First-principles data

| formula | symmetry | observed | method | mean atomic volume [Å³/atom] |
|---|---|---|---|---|
| MoCoB3 | Cmcm | - | DFT (r2SCAN) | 8.3 |
| Ba3SrCa2 | P4/mmm | - | DFT (r2SCAN) | 56.7 |
| ZrPtIn | P6̄2c | - | DFT (r2SCAN) | 19.5 |
| Ni3Sn-type La₃Al | - | - | DFT (r2SCAN) | 30.9 |
| AcScAu₂Ge₂ | P3̄m1 | - | DFT (r2SCAN) | 22.1 |
| Tl2MnIn2Cl6 | C2/m | - | r2SCAN+U+rVV10 | 30.3 |
| Ca2Ag2Au | C2/m | - | DFT (r2SCAN) | 24.3 |
| MgTi | P4/nmm | - | DFT (r2SCAN) | 19.4 |
| Y₂Ir₄AlSn₃ | P4̄m2 | - | DFT (r2SCAN) | 20.2 |
| Tl₂HCl₃ | P1̄ | - | r2SCAN+rVV10 | 27.8 |
| Ca₃Mg₅Ag | P6̄2m | - | DFT (r2SCAN) | 27.9 |
| KRaCuF₆ | P312 | - | DFT (r2SCAN) | 18.3 |
| K₂HgF₅ | C2/c | - | DFT (r2SCAN) | 18.5 |
| Rb₂TlBiBr₆ | P2₁/c | - | r2SCAN+rVV10 | 37.3 |
| CsLuP2Se7 | C2 | - | r2SCAN+rVV10 | 29.9 |
| Ba4InIrO8 | Cmmm | - | DFT (r2SCAN) | 16.4 |
| TlCu2SnBr8 | P-1 | - | r2SCAN+rVV10 | 30.6 |
| SmAuAs₂ | Pnma | - | DFT (r2SCAN) | 21.4 |
| MgAg2Au9 | P4/mmm | - | DFT (r2SCAN) | 17.4 |
| CsLiUI₆ | P3̄1c | - | r2SCAN+U | 51.0 |
| cubic Yb₂O₃ | - | volume 14.18 Å³/atom (diffraction) | DFT (r2SCAN) | 14.1 |
| Li₇Cu₆O₁₂ | P1̄ | - | DFT (r2SCAN) | 10.2 |
| RbLiMgSe₂ | C2/m | - | r2SCAN+rVV10 | 26.3 |
| V₆PtGa | Amm2 | - | DFT (r2SCAN) | 13.7 |
| Y₃Ni₄Cu₂ | C2/m | - | DFT (r2SCAN) | 16.9 |
| LaInIrO₆ | P3̄1c | - | DFT (r2SCAN) | 14.3 |
| Rb3VO2S2 | Fmm2 | - | r2SCAN+rVV10 | 26.1 |
| Fr₂TlTaO₄ | Imm2 | - | r2SCAN+rVV10 | 24.6 |
| Cr₄GeC₂S | P6̄m2 | - | DFT (r2SCAN) | 11.8 |
| ZrTe₂At₂ | P1̄ | - | r2SCAN+rVV10 | 37.2 |
| MgMn2S4 | P2/m | - | DFT (r2SCAN) | 18.6 |
| Ca3Au9Si2 | Pnnm | - | DFT (r2SCAN) | 19.9 |